triclinic Al$_{2}$Si$_{2}$O$_{9}$H$_{4}$ (space group P1, No. 1) by r2SCAN+rVV10 => computed least direct gap 5.85 eV
ZrSnO4 (space group P2/c) by HSE06 => computed least direct gap 5.42 eV
orthorhombic PdAg$_{2}$O$_{2}$ (space group Immm, No. 71) by HSE06 => computed least direct gap 2.28 eV
rhombohedral BSe (space group R$\bar{3}$m, No. 166) by HSE06 => computed least direct gap 3.94 eV
zavaritskite (BiOF) (space group P4/nmm, No. 129) by HSE06 => computed least direct gap 4.53 eV; vs lab value: band gap = 3.64 eV
Rb2PdAs2 (space group Cmcm) by HSE06 => computed least direct gap 1.78 eV
PICl4 (space group Pbcm) by HSE06+D3 => computed least direct gap 2.99 eV, density 2.68 g/cm³, energy above competing phases 59 meV/atom
sulvanite-type NbCu$_{3}$Te$_{4}$ by r2SCANh => computed least direct gap 2.09 eV, density 6.18 g/cm³
α-quartz GeO$_{2}$ by HSE06 => computed least direct gap 5.53 eV, computed band gap with spin-orbit coupling 5.48 eV; vs lab value: band gap = 6.6 eV (hexagonal, quartz type)
tetragonal Ti$_{2}$CaO$_{4}$Cl$_{2}$ (space group I4/mmm, No. 139) by HSE06 => computed least direct gap 2.88 eV
tetragonal CdCs$_{2}$SiO$_{4}$ (space group I$\bar{4}$, No. 82) by HSE06 => computed least direct gap 4.70 eV
pyrochlore Ta$_{2}$Cd$_{2}$O$_{7}$ by HSE06 => computed least direct gap 4.10 eV
orthorhombic CrAg$_{2}$O$_{4}$ by r2SCAN+U => computed least direct gap 1.58 eV
wurtsalt ZrZnN$_{2}$ by HSE06+D3 => computed least direct gap 3.98 eV, density 6.44 g/cm³, energy above competing phases -40 meV/atom
orthorhombic CdYNaF$_{6}$ (space group Imm2, No. 44) by HSE06 => computed least direct gap 7.09 eV
monoclinic Na$_{5}$IO$_{6}$ (space group C2/m, No. 12) by HSE06 => computed least direct gap 4.23 eV
K2Ca(CN2)2 (space group P-4) by HSE06 => computed least direct gap 4.06 eV, density 1.67 g/cm³, energy above competing phases 139 meV/atom
LiBiO2 (space group C2/c) by HSE06 => computed least direct gap 3.46 eV
CsNiCl3-type CdCsBr$_{3}$ by HSE06 => computed least direct gap 4.12 eV; vs lab value: optical gap = 4.1 eV (experimental value quoted from earlier work)
orthorhombic InOF (space group Fddd, No. 70) by HSE06 => computed least direct gap 3.18 eV
Cs3BeF5 (space group I4/mcm) by HSE06 => computed least direct gap 8.04 eV
portlandite (CaO$_{2}$H$_{2}$) by HSE06 => computed least direct gap 6.13 eV
monoclinic Ca$_{5}$Si$_{2}$N$_{6}$ (space group C2/m, No. 12) by HSE06 => computed least direct gap 3.79 eV
orthorhombic Ga$_{2}$Te$_{2}$Se (space group Imm2, No. 44) by HSE06+D3 => computed least direct gap 1.89 eV, density 5.63 g/cm³, energy above competing phases 15 meV/atom; vs lab value: Ga2Te2Se (defect zincblende with ordered vacancy planes, F-43m): band gap = 1.22 eV (optical transmission and reflectance)